{"formula": "δ′-SrSiO3", "xc": "diffusion Monte Carlo on cohesion (with LDA's fixed nodes)", "DMC atomization energy per atom [eV/atom]": 6.214}
{"formula": "Ni3Li2F8", "sg": "#12", "xc": "r2SCAN+U", "density [g/cm³]": 3.92, "formation energy with respect to competing phases [meV atom⁻¹]": 41}
{"formula": "Mn2CuF9", "sg": "#164", "xc": "r2SCAN+U", "magnetization M [μB per atom]": 0.50}
{"formula": "Ba3Te4O11", "sg": "#2", "xc": "diffusion Monte Carlo on cohesion (with LDA's fixed nodes, against r2SCAN+rVV10)", "diffusion Monte Carlo correction to the cohesive energy [eV/atom]": -0.33}
{"formula": "Sc3Ni3Al", "sg": "Cmcm", "xc": "r2SCAN", "incompressibility [GPa]": 112}
{"formula": "CrB-type VB", "sg": "Cmcm", "xc": "r2SCAN", "V/N [Å3/atom]": 9.0, "experimental value": "volume 9.43 Å³/atom (diffraction)"}
{"formula": "GeSe", "sg": "#166", "xc": "r2SCAN+rVV10", "shear modulus G [GPa]": 22, "Young modulus [GPa]": 54}
{"formula": "LuBiB2O6", "sg": "#148", "xc": "r2SCAN", "enthalpy of formation [eV/atom]": -2.65}